First-principles data

rock-salt LaP [Fm-3m], on the lattice of LaSe / PET-MAD-S 1.6 (machine-learned potential) (remark: without LO-TO splitting) / highest Γ-point phonon frequency 169 cm-1
AlN, uniaxial strain ∥ [11-20]: +2% / PBE (remark: without LO-TO splitting) / highest Γ-point phonon frequency 702 cm-1 [measured: AlN (F-43m): highest zone-centre phonon = 646 cm⁻¹ (film, infrared spectroscopic ellipsometry)]
Ba2TiPbO6 [Amm2] / MACE-MPA-0 (machine-learned potential) (remark: without LO-TO splitting) / highest Γ-point phonon frequency 662 cm-1
cuprite (Cu2O) / revPBE (remark: without LO-TO splitting) / highest Γ-point phonon frequency 585 cm-1 [measured: highest zone-centre phonon = 605 cm⁻¹ (cuprite, single crystal, infrared reflectance with Kramers-Kronig transformation)]
NbSe2, 2D sheet / PBE (remark: without LO-TO splitting) / highest Γ-point phonon frequency 282 cm-1
ZnGeN2 [P3m1] / LDA (remark: without LO-TO splitting) / highest Γ-point phonon frequency 787 cm-1 [measured: ZnGeN2 (Pna21): highest zone-centre phonon = 785.9 cm⁻¹ (single crystal, polarized micro-Raman)]
γ-InSe [R3m], uniaxial strain ∥ [0001]: -3% / PBE+D3(BJ) (remark: without LO-TO splitting) / highest Γ-point phonon frequency 222 cm-1 [measured: unstrained InSe (γ (3R), R3m): highest zone-centre phonon = 225 cm⁻¹ (single crystal, A1 nonpolar mode, Raman scattering)]
Th3Al2 [P4/mbm] / PBEsol (remark: without LO-TO splitting) / highest Γ-point phonon frequency 321 cm-1